DFT results

Task: estimate the TPSS result for Pt (space group Fm-3m).
Answer: density of electronic states g(E) within roughly 0.2 eV on either side of the Fermi level 1.808 states/eV per atom and average electron speed at the Fermi level 4.236 10⁵ m/s

Q: What does WC give for BaCaNb₂O₆ (space group P4/mmm) (biaxial ε∥ = -3%, (001) plane)?
A: The density of electronic states g(E) within roughly 0.2 eV on either side of the Fermi level is 0.236 states/eV per atom.

Q: What does WC give for Mo₆PtSi (space group Pm-3) (remark: doubtful)?
A: The density of electronic states g(E) within roughly 0.2 eV on either side of the Fermi level is 0.436 states/eV per atom.

Task: estimate the DFT (PBEsol) result for TaNiAl₂ (space group I4/mmm).
Answer: density of electronic states g(E) within roughly 0.2 eV on either side of the Fermi level 0.874 states/eV per atom and average electron speed at the Fermi level 2.561 10⁵ m/s

Q: What does LDA (VWN) give for SbTe (space group Fm-3m)?
A: The density of electronic states g(E) within roughly 0.2 eV on either side of the Fermi level is 0.664 states/eV per atom and the average electron speed at the Fermi level is 13.39 10⁵ m/s.

Task: estimate the DFT (PBEsol) result for Ni₂PCl (space group P3m1).
Answer: density of electronic states g(E) within roughly 0.2 eV on either side of the Fermi level 0.926 states/eV per atom, average electron speed at the Fermi level 1.392 10⁵ m/s, spin polarisation of the electronic states near the Fermi level -44.33 % and largest single-site spin moment (m_max) 0.405 μ_B

Task: estimate the DFT (PBEsol) result for Ag₂Cu₃Al₅ (space group C2/m) ([001]–[010] shear strain: +2.25%).
Answer: density of electronic states g(E) within roughly 0.2 eV on either side of the Fermi level 0.216 states/eV per atom, strain energy per atom 1.528 meV per atom and shear stress τ 1.441 GPa

Task: estimate the DFT (PBEsol) result for Ag₂CuSn (space group Pmm2) (remark: doubtful: the k-mesh, or the interpolation on it, may be too coarse).
Answer: density of electronic states g(E) within roughly 0.2 eV on either side of the Fermi level 0.277 states/eV per atom

Q: What does DFT (PBE) give for stannite copper manganese tin sulfide (+0.75% strain applied along the [100] axis)?
A: The density of electronic states g(E) within roughly 0.2 eV on either side of the Fermi level is 0.120 states/eV per atom, the spin polarisation of the electronic states near the Fermi level is 18.22 %, the largest single-site spin moment (m_max) is 3.953 μ_B and the strain energy per atom is 0.157 meV per atom.
Experimentally, unstrained Cu2MnSnS4 (I-42m) has an ordered moment of 4.28 μB (single crystal, for Mn, 2 K, single-crystal neutron diffraction).

Q: What does DFT (PBEsol) give for NiAl₆ (space group I4/mmm)?
A: The density of electronic states g(E) within roughly 0.2 eV on either side of the Fermi level is 0.367 states/eV per atom.

Q: What does vdW-DF-C09 give for Zr₃Ti₃Hg₂ (space group R32)?
A: The density of electronic states g(E) within roughly 0.2 eV on either side of the Fermi level is 0.728 states/eV per atom.

Task: estimate the DFT (PBE) result for B2 nickel monoaluminide (external pressure of 8 GPa).
Answer: density of electronic states g(E) within roughly 0.2 eV on either side of the Fermi level 0.406 states/eV per atom, average electron speed at the Fermi level 7.447 10⁵ m/s, directionally averaged bare plasma frequency 7.394 eV and direction-averaged ρλ 7.068 10⁻¹⁶ Ω m²

Q: What does r²SCAN+D3(BJ) give for CuGaO2 (space group P4mm)?
A: The density of electronic states g(E) within roughly 0.2 eV on either side of the Fermi level is 0.340 states/eV per atom and the average electron speed at the Fermi level is 5.383 10⁵ m/s.

Q: What does DFT (LDA) give for Pd₃Sn (space group P-6m2)?
A: The density of electronic states g(E) within roughly 0.2 eV on either side of the Fermi level is 0.730 states/eV per atom and the average electron speed at the Fermi level is 3.828 10⁵ m/s.

Q: What does rev-vdW-DF2 give for CsSr₄ (space group R-3m)?
A: The density of electronic states g(E) within roughly 0.2 eV on either side of the Fermi level is 1.266 states/eV per atom, the G_VRH is 5.01 GPa, the isotropic Young's modulus in the Voigt–Reuss–Hill (VRH) scheme is 12.59 GPa, the elastic tensor component C11 is 18.39 GPa, the elastic tensor component C12 is 5.82 GPa and the elastic tensor component C13 is 1.94 GPa.

Q: What does optB86b-vdW give for Pd₃Au₃Sn₂ (space group P-6m2)?
A: The density of electronic states g(E) within roughly 0.2 eV on either side of the Fermi level is 0.487 states/eV per atom.

Task: estimate the DFT (r2SCAN) result for NbPbS₂ (space group P6₃/mmc) (remark: doubtful).
Answer: density of electronic states g(E) within roughly 0.2 eV on either side of the Fermi level 0.350 states/eV per atom

Q: What does revPBE give for CdGa₂PbO₆ (space group P-3m1)?
A: The density of electronic states g(E) within roughly 0.2 eV on either side of the Fermi level is 0.274 states/eV per atom.

Task: estimate the DFT (PBE) result for Ru₃Pt (space group Pmm2).
Answer: density of electronic states g(E) within roughly 0.2 eV on either side of the Fermi level 1.072 states/eV per atom and average electron speed at the Fermi level 3.879 10⁵ m/s

Task: estimate the DFT (PBEsol) result for Ca₃In (space group Fm-3m) (biaxial ε∥ = +2%, (001) plane).
Answer: density of electronic states g(E) within roughly 0.2 eV on either side of the Fermi level 0.708 states/eV per atom, average electron speed at the Fermi level 3.997 10⁵ m/s, strain energy per atom 2.121 meV per atom and mean in-plane stress σ∥ (positive = tensile) 0.585 GPa

Q: What does DFT (LDA) give for a freestanding sheet of Ta₃NbSe₈?
A: The density of electronic states g(E) within roughly 0.2 eV on either side of the Fermi level is 0.409 states/eV per atom.

Task: estimate the DFT (PBEsol) result for MnVAs₂Br₂ (space group Pm) (external pressure of 0.5 GPa) (remark: doubtful).
Answer: density of electronic states g(E) within roughly 0.2 eV on either side of the Fermi level 0.456 states/eV per atom and spin polarisation of the electronic states near the Fermi level -1.05 %

Q: What does DFT (PBEsol) give for CaNi2P2 (space group I4/mmm)?
A: The density of electronic states g(E) within roughly 0.2 eV on either side of the Fermi level is 0.425 states/eV per atom, the directionally averaged bare plasma frequency is 4.720 eV, the ab-plane unscreened plasma frequency is 4.343 eV, the intraband plasma energy for polarisation parallel to the c axis is 5.394 eV, the direction-averaged ρλ is 11.99 10⁻¹⁶ Ω m² and the bulk resistivity × MFP, basal plane is 13.56 10⁻¹⁶ Ω m².

Task: estimate the PW91 result for SrCaCu₂O₄ (space group P4/mmm) (biaxial ε∥ = +0.5%, (001) plane).
Answer: density of electronic states g(E) within roughly 0.2 eV on either side of the Fermi level 0.182 states/eV per atom

Task: estimate the DFT (r2SCAN) result for Co₂TiAl₄ (space group Cm) (uniaxial [001] strain of -2.25%, laterally clamped).
Answer: density of electronic states g(E) within roughly 0.2 eV on either side of the Fermi level 0.527 states/eV per atom, strain energy per atom 5.674 meV per atom and σ_uniaxial (tensile > 0) -6.061 GPa

Q: What does LDA+SOC give for rhodium ditelluride (space group P-3m1) (cell parameters taken from CoTe₂)?
A: The density of electronic states g(E) within roughly 0.2 eV on either side of the Fermi level is 0.489 states/eV per atom and the average electron speed at the Fermi level is 6.457 10⁵ m/s.

Task: estimate the DFT (PBEsol) result for NbWCN (space group Pmm2).
Answer: density of electronic states g(E) within roughly 0.2 eV on either side of the Fermi level 0.119 states/eV per atom

Q: What does DFT (PBE) give for Hf3Ru2CoAs3 (space group Amm2) (-0.75% biaxial strain in the (001) plane)?
A: The density of electronic states g(E) within roughly 0.2 eV on either side of the Fermi level is 0.565 states/eV per atom, the strain energy per atom is 1.995 meV per atom and the mean in-plane stress σ∥ (positive = tensile) is -2.405 GPa.

Q: What does RPBE give for SrZn₂ (space group P6/mmm) (external pressure of 3 GPa) (remark: doubtful)?
A: The density of electronic states g(E) within roughly 0.2 eV on either side of the Fermi level is 0.733 states/eV per atom.

Q: What does SCAN give for MoGeSi (space group I4mm) (+1.6% biaxial strain in the (001) plane) (remark: doubtful)?
A: The density of electronic states g(E) within roughly 0.2 eV on either side of the Fermi level is 0.069 states/eV per atom.

Task: estimate the DFT (PBEsol) result for MnFe₂Ni₃ (space group C2/m) (-1% strain applied along the [100] axis).
Answer: density of electronic states g(E) within roughly 0.2 eV on either side of the Fermi level 1.395 states/eV per atom, spin polarisation of the electronic states near the Fermi level 1.03 %, largest single-site spin moment (m_max) 2.117 μ_B, strain energy per atom 0.665 meV per atom and σ_uniaxial (tensile > 0) -1.992 GPa

Q: What does DFT (LDA) give for Pt₂Ge (space group P6₃/mmc) (external pressure of 4.5 GPa)?
A: The density of electronic states g(E) within roughly 0.2 eV on either side of the Fermi level is 0.493 states/eV per atom.